DFT results

At the RPBE level, a (110) slab of Al$_2$CaC$_2$ (P2/m, monoclinic) (7.5 Å thick film) shows a work function of 3.18 eV.

According to DFT-PBE, a (10$\bar{1}$0) slab of Re$_2$Zr (P6$_3$/mmc, hexagonal) (13.7 Å thick film) has a calculated band gap of 0.00 eV. In experiments on bulk Re2Zr (P63/mmc), the band gap is 0 eV (a metal, no gap).